{"compound": "Co1 Pt3", "space_group": "#12", "system": "ε_biax = +3.6% in the (001) plane", "method": "DFT-PBEsol", "mean density of states in a window of roughly ±0.2 eV centred on EF [states/eV per atom]": 1.239, "average electron speed at the Fermi level [10⁵ m/s]": 3.152, "degree of spin polarisation around EF [%]": -35.00, "largest local spin magnetic moment μ_spin [μB]": 2.071, "strain energy Es [meV per atom]": 39.69, "avg. in-plane stress (+ = tension) [GPa]": 11.53, "observed": "unstrained Co1 Pt3 (Pm-3m): ordered moment 1.64 μB (for Co, polarized neutron diffraction)"}
{"compound": "ordered Nb2In0.5Ga0.5C", "space_group": "#187", "method": "HISS", "mean density of states in a window of roughly ±0.2 eV centred on EF [states/eV per atom]": 0.348}
{"compound": "Al3 Ru4 Ta1", "space_group": "#123", "method": "MS0", "mean density of states in a window of roughly ±0.2 eV centred on EF [states/eV per atom]": 0.498}
{"compound": "C1 Si3", "space_group": "#166", "method": "vdW-DF-C09", "mean density of states in a window of roughly ±0.2 eV centred on EF [states/eV per atom]": 0.198}
{"compound": "yttrium nickel borocarbide", "space_group": "#139", "system": "ε_biax = +1.2% in the (100) plane", "method": "DFT (r2SCAN)", "mean density of states in a window of roughly ±0.2 eV centred on EF [states/eV per atom]": 0.514, "direction-averaged Drude plasma frequency [eV]": 4.670, "direction-averaged resistivity scaling figure of merit (ρ0λ) [10⁻¹⁶ Ω m²]": 10.02, "strain energy Es [meV per atom]": 2.507, "avg. in-plane stress (+ = tension) [GPa]": 3.166, "observed": "unstrained YNi2B2C (I4/mmm): plasma energy 4.25 eV (by reflectance and electron energy loss)"}
{"compound": "Ba1 Cu1 In1 Si2", "space_group": "#119", "method": "DFT-PBEsol", "mean density of states in a window of roughly ±0.2 eV centred on EF [states/eV per atom]": 0.200}
{"compound": "MoAl", "space_group": "Cmmm", "method": "hybrid DFT (HSE06)", "mean density of states in a window of roughly ±0.2 eV centred on EF [states/eV per atom]": 0.373, "average electron speed at the Fermi level [10⁵ m/s]": 9.592}
{"compound": "As1 Ga4 N3", "space_group": "#156", "method": "DFT (LDA)", "mean density of states in a window of roughly ±0.2 eV centred on EF [states/eV per atom]": 0.155}
{"compound": "Ge2 Pb1 S1 Se2", "space_group": "#164", "method": "DFT-PBEsol", "mean density of states in a window of roughly ±0.2 eV centred on EF [states/eV per atom]": 0.011, "arithmetic mean of the Voigt and Reuss shear moduli [GPa]": 41.09, "Hill Young's modulus EH [GPa]": 101.1, "C11 [GPa]": 111.5, "C12 [GPa]": 25.10, "C13 [GPa]": 46.62}
{"compound": "Cu4 Ge1 Mg2 Zr1", "space_group": "#123", "method": "r²SCAN+SOC", "mean density of states in a window of roughly ±0.2 eV centred on EF [states/eV per atom]": 0.361}
{"compound": "S2 Se2 Sn1 Ti1", "space_group": "#6", "system": "under 6 GPa", "method": "HISS", "mean density of states in a window of roughly ±0.2 eV centred on EF [states/eV per atom]": 0.057}
{"compound": "V4GaGeC2", "space_group": "P-6m2", "method": "MS0", "mean density of states in a window of roughly ±0.2 eV centred on EF [states/eV per atom]": 0.493}